## ErS [Fm-3m]
PBE results
remark: not the ground state
lattice parameter a: 5.570 Å
density: 7.661 g/cm³
⟨d$_{NN}$⟩: 2.785 Å
shortest S–neighbor distance in the first coordination shell: 2.785 Å
longest S bond length in the first coordination shell: 2.785 Å
experiment: a = 5.424 Å (NaCl type), density = 8.38 g/cm³

## ordered In$_{0.5}$Ga$_{0.5}$Se [R3m]
r2SCAN+D3(BJ) results
lattice parameter a: 3.880 Å
cell parameter along the c axis: 24.71 Å
density: 5.295 g/cm³
⟨d$_{NN}$⟩: 2.555 Å
shortest In–neighbor distance in the first coordination shell: 2.612 Å
longest In bond length in the first coordination shell: 2.613 Å

## Cd$_{3}$SeTe$_{2}$ [P3m1]
PBE results
lattice parameter a: 4.585 Å
cell parameter along the c axis: 11.22 Å
density: 5.459 g/cm³
⟨d$_{NN}$⟩: 2.773 Å

## Al$_{4}$C$_{2}$Si [R3m]
PBE results
lattice parameter a: 3.206 Å
cell parameter along the c axis: 33.62 Å
density: 2.664 g/cm³
⟨d$_{NN}$⟩: 2.143 Å

## VMoW$_{2}$S$_{8}$ [Pmm2], uniaxial strain ε = -1% along [001]
PBE+D3(BJ) results
lattice parameter a: 3.157 Å
b lattice parameter: 11.90 Å
cell parameter along the c axis: 5.409 Å
density: 6.303 g/cm³
⟨d$_{NN}$⟩: 2.373 Å
shortest Mo–neighbor distance in the first coordination shell: 2.376 Å

## Pb$_{3}$F$_{5}$Cl [Cmc2$_{1}$], at 4.5 GPa
PBEsol results
lattice parameter a: 4.151 Å
b lattice parameter: 7.196 Å
cell parameter along the c axis: 20.16 Å
density: 8.297 g/cm³
⟨d$_{NN}$⟩: 2.460 Å
mean Cl-site bond distance (CN = 19): 3.527 Å

## Ta4AlC3 [P63/mmc], -2.4% biaxial strain in the (0001) plane
r²SCAN results
lattice parameter a: 3.050 Å
cell parameter along the c axis: 24.60 Å
density: 13.18 g/cm³
⟨d$_{NN}$⟩: 2.257 Å
shortest Ta–neighbor distance in the first coordination shell: 2.147 Å
longest Ta bond length in the first coordination shell: 2.218 Å
experiment: unstrained Ta4AlC3 (β (413 MAX phase), P63/mmc): a = 3.087, c = 23.7 Å; unstrained Ta4AlC3 (β, 413 MAX phase, P63/mmc): density = 13.2 g/cm³

## Al$_{2}$Sc$_{2}$Y$_{3}$N$_{7}$ [R3m]
PBE results
lattice parameter a: 3.250 Å
cell parameter along the c axis: 55.16 Å
density: 5.021 g/cm³
⟨d$_{NN}$⟩: 2.266 Å
shortest Y–neighbor distance in the first coordination shell: 2.366 Å
longest Y bond length in the first coordination shell: 2.379 Å

## cristobalite-like GeSe$_{2}$ [I-42d]
rVV10 results
lattice parameter a: 5.710 Å
cell parameter along the c axis: 10.17 Å
density: 4.620 g/cm³
⟨d$_{NN}$⟩: 2.425 Å
minimum Ge–neighbor distance d$_{min}$: 2.425 Å
experiment: a = 5.731, c = 9.691 Å (powder X-ray diffraction); GeSe2 (amorphous): density = 4.16 g/cm³ (293 K)

## Ge2SSe, sheet
PBEsol results
lattice parameter a: 3.848 Å
b lattice parameter: 4.039 Å
⟨d$_{NN}$⟩: 2.443 Å
z$_{max}$ − z$_{min}$ of the atomic positions: 2.493 Å
shortest Ge–neighbor distance in the first coordination shell: 2.371 Å
longest Ge bond length in the first coordination shell: 2.640 Å

## Li$_{2}$F [P-3m1], uniaxial strain ε = +1.6% along [11-20]
PBEsol results
lattice parameter a: 2.854 Å
cell parameter along the c axis: 5.019 Å
density: 1.526 g/cm³
⟨d$_{NN}$⟩: 2.004 Å
shortest Li–neighbor distance in the first coordination shell: 2.004 Å
longest Li bond length in the first coordination shell: 2.033 Å

## Pb2HfSnO6 [Pmm2], +2.4% biaxial strain in the (001) plane
PBEsol results
lattice parameter a: 4.195 Å
b lattice parameter: 8.343 Å
cell parameter along the c axis: 4.089 Å
density: 9.370 g/cm³
⟨d$_{NN}$⟩: 2.148 Å
shortest O–neighbor distance in the first coordination shell: 1.985 Å

## BiSnSbSe$_{4}$ [R3m]
r2SCAN+rVV10 results
lattice parameter a: 4.085 Å
cell parameter along the c axis: 38.80 Å
density: 6.800 g/cm³
⟨d$_{NN}$⟩: 2.832 Å

## CrVRbO₆ [Imma]
LDA results
lattice parameter a: 6.788 Å
b lattice parameter: 6.876 Å
cell parameter along the c axis: 9.677 Å
density: 4.182 g/cm³
⟨d$_{NN}$⟩: 1.924 Å
shortest O–neighbor distance in the first coordination shell: 1.778 Å

## GaScYN$_{3}$ [P3m1], (0001) biaxial strain, ε = +0.75%
PBE results
lattice parameter a: 3.292 Å
cell parameter along the c axis: 7.749 Å
density: 5.606 g/cm³
⟨d$_{NN}$⟩: 2.274 Å
shortest Sc–neighbor distance in the first coordination shell: 2.255 Å
longest Sc bond length in the first coordination shell: 2.317 Å

## Sn$_{4}$CuAu$_{3}$ [C2/m], (001) biaxial strain, ε = -3%
PBE results
lattice parameter a: 12.91 Å
b lattice parameter: 4.254 Å
cell parameter along the c axis: 7.707 Å
density: 10.56 g/cm³
⟨d$_{NN}$⟩: 2.718 Å
shortest Cu–neighbor distance in the first coordination shell: 2.610 Å

## CuNiCo [P3m1]
PBE results
lattice parameter a: 2.503 Å
cell parameter along the c axis: 6.211 Å
density: 8.925 g/cm³
⟨d$_{NN}$⟩: 2.473 Å
shortest Co–neighbor distance in the first coordination shell: 2.458 Å
longest Co bond length in the first coordination shell: 2.563 Å

## YInN2 [P4/mmm], -2% biaxial strain in the (001) plane
PBEsol results
lattice parameter a: 3.305 Å
cell parameter along the c axis: 4.837 Å
density: 7.285 g/cm³
⟨d$_{NN}$⟩: 2.337 Å
shortest N–neighbor distance in the first coordination shell: 2.337 Å
longest N bond length in the first coordination shell: 2.418 Å

## Ga$_{2}$InAs$_{3}$ [P3m1]
PBEsol results
lattice parameter a: 4.104 Å
cell parameter along the c axis: 10.09 Å
density: 5.405 g/cm³
⟨d$_{NN}$⟩: 2.478 Å
shortest As–neighbor distance in the first coordination shell: 2.444 Å
longest As bond length in the first coordination shell: 2.629 Å

## In$_{3}$AlSc$_{2}$Y$_{2}$N$_{8}$ [P2], uniaxial strain ε = -1.5% along [001]
PBE results
lattice parameter a: 5.657 Å
b lattice parameter: 6.673 Å
cell parameter along the c axis: 5.597 Å
density: 6.214 g/cm³
⟨d$_{NN}$⟩: 2.227 Å
shortest Sc–neighbor distance in the first coordination shell: 2.219 Å

## MoTiTe$_{4}$ [P-6m2]
rev-vdW-DF2 results
lattice parameter a: 3.636 Å
cell parameter along the c axis: 13.80 Å
density: 6.875 g/cm³
⟨d$_{NN}$⟩: 2.761 Å
shortest Mo–neighbor distance in the first coordination shell: 2.754 Å
longest Mo bond length in the first coordination shell: 2.754 Å

## Ca$_{2}$P [R-3m]
r2SCAN+D3(BJ) results
lattice parameter a: 4.197 Å
cell parameter along the c axis: 20.21 Å
density: 1.796 g/cm³
⟨d$_{NN}$⟩: 2.824 Å
shortest P–neighbor distance in the first coordination shell: 2.824 Å
longest P bond length in the first coordination shell: 2.824 Å

## B2 YMg [Pm-3m]
PBEsol results
lattice parameter a: 3.758 Å
density: 3.542 g/cm³
⟨d$_{NN}$⟩: 3.255 Å
experiment: a = 3.8 Å (cubic, phase in as-cast multiphase Mg-Ca-Mn-Zr-Y alloy, XRD)

## InGaO3 [R3c], +3% biaxial strain in the (0001) plane
PBEsol results
lattice parameter a: 5.425 Å
cell parameter along the c axis: 13.46 Å
density: 6.750 g/cm³
⟨d$_{NN}$⟩: 2.008 Å
shortest O–neighbor distance in the first coordination shell: 1.972 Å
longest O bond length in the first coordination shell: 2.274 Å